When SiGe5N8 (Pm) is calculated with mBJ (remark: doubtful), the hole conductivity effective mass (directional harmonic mean) is 6.364 m₀.
When 15R-silicon carbide (R3m) is calculated with GFN1-xTB (tight binding), the hole conductivity effective mass (directional harmonic mean) is 1.035 m₀. When SiC (6H, P63mc) is measured, the hole mass is 1 m_e (p-type, Hall measurements).
When ZrSnSrBaO₆ (Pmmm) is calculated with r²SCAN (remark: doubtful), the hole conductivity effective mass (directional harmonic mean) is 1.211 m₀.
We ran PBE on Ta₂S₅ (Pbam) (remark: doubtful) and found that its hole conductivity effective mass (directional harmonic mean) is 0.680 m₀.
We ran mBJ on Pb2SnTiO6 (P4/mmm) (remark: doubtful) and found that its hole conductivity effective mass (directional harmonic mean) is 0.584 m₀.
We ran LDA on TiHfSr₂O₆ (Amm2) ((001)-plane biaxial strain: +1.5%) (remark: doubtful) and found that its hole conductivity effective mass (directional harmonic mean) is 1.374 m₀.
We ran r²SCAN on Na4SeSO8 (F222) (-1.2% uniaxial strain along [100]) (remark: doubtful) and found that its hole conductivity effective mass (directional harmonic mean) is 4.945 m₀.
When tetragonal perovskite lead titanate (at a pressure of 16 GPa) is calculated with AM05 (remark: doubtful), the hole conductivity effective mass (directional harmonic mean) is 0.386 m₀.
We ran PBE on Sn₃GeO₈ (P2) (+1% [010] uniaxial strain) (remark: doubtful) and found that its hole conductivity effective mass (directional harmonic mean) is 0.770 m₀.
When defect chalcopyrite mercury gallium selenide ((110)-plane biaxial strain: -3%) is calculated with r²SCAN, the hole conductivity effective mass (directional harmonic mean) is 0.279 m₀, the elastic strain energy is 12.16 meV/atom and the average in-plane normal stress (+ tensile, − compressive) is -2.462 GPa.
When Y₂O₂Te (yttrium oxytelluride) (I4/mmm) ((001)-plane biaxial strain: +1%) is calculated with PBE, the hole conductivity effective mass (directional harmonic mean) is 0.421 m₀.
We ran optB88-vdW on 2H-tungsten diselenide (+1% [11̄00] uniaxial strain) and found that its hole conductivity effective mass (directional harmonic mean) is 0.774 m₀. Measurements on WSe2 (monolayer, P63/mmc) find a hole mass of 0.45 m_e (monolayer, temperature dependence of Shubnikov-de Haas oscillation amplitude).